Task: estimate the r2SCAN meta-GGA result for Tl3ScF6 (Fm-3m).
Answer: calculated E_g 3.32 eV

Task: estimate the HSE06 hybrid DFT result for Na2LiSbCl6 (R3).
Answer: calculated E_g 4.29 eV

Task: estimate the HSE06 hybrid DFT result for CaB2O4 (P63).
Answer: calculated E_g 7.83 eV

Task: estimate the HSE06 hybrid DFT result for Sr2SnS4 (P21/m).
Answer: calculated E_g 3.14 eV

Q: What does HSE06 hybrid DFT give for CaInGaO4 (Cmcm)?
A: The calculated E_g is 3.12 eV.

Q: What does r²SCAN+rVV10 give for Sr2PtCl8 (C2/m)?
A: The calculated E_g is 1.96 eV.

Q: What does r²SCAN+rVV10 give for Cs2MgBe2Se4 (C2/m)?
A: The calculated E_g is 2.93 eV.

Task: estimate the r2SCAN meta-GGA result for Sr2NiPd4Sn3 (P-4m2).
Answer: calculated E_g 0.00 eV

Task: estimate the HSE06 hybrid DFT result for SeBr3Cl (Pmn21).
Answer: calculated E_g 2.25 eV

Task: estimate the HSE06 hybrid DFT result for pyrochlore Eu2Hf2O7.
Answer: calculated E_g 2.96 eV

Q: What does HSE06 hybrid DFT give for Cs3Ag3Sb2 (R-3m)?
A: The calculated E_g is 1.78 eV.

Q: What does GW (G₀W₀@r²SCAN) give for double perovskite Sr2YNbO6?
A: The calculated E_g is 5.42 eV.
In the lab, it shows a band gap of 3.9 eV (powder, diffuse reflectance).

Task: estimate the r2SCAN meta-GGA result for Sc3GaS6 (Cmc21).
Answer: calculated E_g 1.86 eV

Q: What does HSE06 hybrid DFT give for Cs2CuCl3 (C2/c)?
A: The calculated E_g is 4.35 eV.

Task: estimate the HSE06 hybrid DFT result for MgVSiO5 (Cc).
Answer: calculated E_g 2.93 eV

Task: estimate the HSE06 hybrid DFT result for TaO(PO4) (Cc).
Answer: calculated E_g 5.30 eV

Q: What does HSE06 hybrid DFT give for C16H12CdN6O4 (C2/c)?
A: The calculated E_g is 3.14 eV.

Task: estimate the HSE06 hybrid DFT result for K2RuBr6 (C2/m).
Answer: calculated E_g 1.67 eV

Q: What does HSE06 hybrid DFT give for HfGeTe (P4/nmm)?
A: The calculated E_g is 0.00 eV.

Task: estimate the r2SCAN meta-GGA result for Ra2SrPaO6 (C2/m).
Answer: calculated E_g 0.00 eV

Task: estimate the HSE06 hybrid DFT result for PbZnBP2O9 (P-1).
Answer: calculated E_g 2.62 eV

Task: estimate the GW (G₀W₀@r²SCAN) result for YBi3O6 (R-3).
Answer: calculated E_g 3.82 eV

Q: What does HSE06 hybrid DFT give for FrFe2Br8 (C2/m)?
A: The calculated E_g is 0.00 eV.

Task: estimate the HSE06 hybrid DFT result for Ba3SrIrO6 (R-3c).
Answer: calculated E_g 1.38 eV

Task: estimate the HSE06 hybrid DFT result for LiFeAs (P4/nmm).
Answer: calculated E_g 0.64 eV

Task: estimate the GW (G₀W₀@r²SCAN) result for 3R-MoSe2.
Answer: calculated E_g 1.27 eV
Measurements on MoSe2 (3-layer polytype, R3m) find an optical gap of 1.51 eV (nanostructure, 2 layers, photoluminescence).

Task: estimate the HSE06 hybrid DFT result for NaBa4Ga2B8O18Br3 (P42nm).
Answer: calculated E_g 4.83 eV

Q: What does HSE06 hybrid DFT give for Tl3TcBr7 (Cm)?
A: The calculated E_g is 2.07 eV.

Q: What does HSE06 hybrid DFT give for NbBr3 (P-1)?
A: The calculated E_g is 1.12 eV.

Task: estimate the r2SCAN meta-GGA result for MgIr4 (I4/m).
Answer: calculated E_g 0.00 eV

Q: What does HSE06 hybrid DFT give for CsAlVO(PO4)2·H2O (P21/c)?
A: The calculated E_g is 4.36 eV.

Q: What does HSE06 hybrid DFT give for Ba2Ge5N8 (Pmn21)?
A: The calculated E_g is 3.39 eV.